First-principles data

| Compound | Space group | Case | Method | Remark | Result | expt. |
|---|---|---|---|---|---|---|
| ScGe2SbTe5 | P3m1 | biaxially strained by -1% in the (0001) plane | PBE | doubtful | conduction-band effective mass 0.53 m₀ | - |
| PbAlCr4C2 | P-6m2 | - | PBE | - | mean density of states in a window of roughly ±0.2 eV centred on EF 0.920 states/eV per atom; spin polarization near the Fermi level 9.69 %; largest on-site spin moment 0.716 Bohr magnetons | - |
| Zn2CdMgO4 | P3m1 | - | PBE | - | hole eff. mass (directional harmonic avg.) 0.663 m₀ | - |
| CdMgSSe | P3m1 | - | vdW-DF-cx | - | formation energy -1.03 eV atom⁻¹ | - |
| PbCdSeTe | R3m | at 2 GPa | PBE | doubtful: the gap is so narrow that the bands may be crossed or inverted | calculated E_gap 0.14 eV | - |
| CuPt-type GaInAs2 | - | - | PET-MAD-S 1.6+D3(BJ) (machine-learned potential) | - | atomic volume 25.3 A^3/atom | - |
| Ag3PO3 | R3c | - | MACE-MPA-0 (machine-learned potential) | - | atomic volume 14.0 A^3/atom | - |
| Ga2Al2As3Bi | Pm | under uniaxial strain of -0.5% in the [100] direction | PBE | - | a-axis length 7.207 Å; lattice constant b 4.189 Å; lattice parameter c 7.262 Å; calculated density 5.033 g/cm3; mean nearest-neighbour distance 2.519 Å; shortest Al–neighbor distance in the first coordination shell 2.467 Å | - |
| IrLi | P-6m2 | [0001]–[11-20] shear strain: +2.25% | LDA (VWN) | - | calculated E_gap 0.00 eV | - |
| ZrGeO4 | I-4m2 | biaxially strained by +3% in the (110) plane | PBE | - | calculated minimum direct energy gap 2.421 eV | - |
| AlCsO2 | Fd-3m | biaxially strained by +1% in the (001) plane | PET-OMat-S (machine-learned potential) | - | ΔE vs. the undeformed cell 1.102 meV per atom; average of the two in-plane principal stresses (tension taken as positive) 1.036 GPa | - |
| TiHfGe2 | P2_1/m | using the HfTiSi2 cell parameters | PBEsol | - | mean nearest-neighbour distance 2.547 Å; avg. NN distance at the Ge site (9 neighbors) 2.639 Å | - |
| Si3Ge3N8 | Pm | -2.4% biaxial strain in the (001) plane | PBE | - | atomic volume 11.3 A^3/atom | - |
| Fe3Co2Mn | P4/mmm | - | revPBE | - | calculated E_gap 0.00 eV | - |
| MgZn3Cl8 | Immm | - | r2SCAN | - | formation energy -1.48 eV atom⁻¹ | - |
| NbRu4MoC6 | P-6m2 | - | PBEsol | - | atomic volume 9.9 A^3/atom | - |
| Zr2S3Te | Pmn2_1 | - | rev-vdW-DF2 | - | calculated density 4.575 g/cm3; mean nearest-neighbour distance 2.583 Å; a-axis length 3.600 Å; lattice constant b 13.04 Å; lattice parameter c 6.281 Å; avg. NN distance at the Zr site (6 neighbors) 2.673 Å | - |
| natisite-type TiLi2GeO5 | - | under an applied pressure of 15 GPa | PET-OMat-S (machine-learned potential) | - | atomic volume 9.8 A^3/atom | - |
| Sn4Se5S3 | Cm | - | LDA | - | calculated minimum direct energy gap 0.761 eV | - |
| δ-MoN | P63mc | +1.5% biaxial strain in the (0001) plane | PET-OMAD-S (machine-learned potential) | - | atomic volume 10.0 A^3/atom | unstrained MoN (P63mc): volume 10.01 Å³/atom (diffraction) |
| TaSTe | P-6m2 | - | LDA | - | electronic DOS g(EF) 1.395 states/eV per atom | - |
| Sc3LuLa4O12 | P-1 | under uniaxial strain of +2% in the [001] direction | PBEsol | - | ΔE vs. the undeformed cell 2.751 meV per atom; σ_uniaxial (tensile > 0) 3.407 GPa | - |
| BiSbSeTe2 | - | sheet | LAK | - | calculated E_gap 1.03 eV | - |
| ZnHgCdS3 | Imm2 | - | LDA | - | a-axis length 3.958 Å; lattice constant b 3.965 Å; lattice parameter c 17.10 Å; calculated density 5.874 g/cm3; mean nearest-neighbour distance 2.410 Å; shortest S–neighbor distance in the first coordination shell 2.324 Å | - |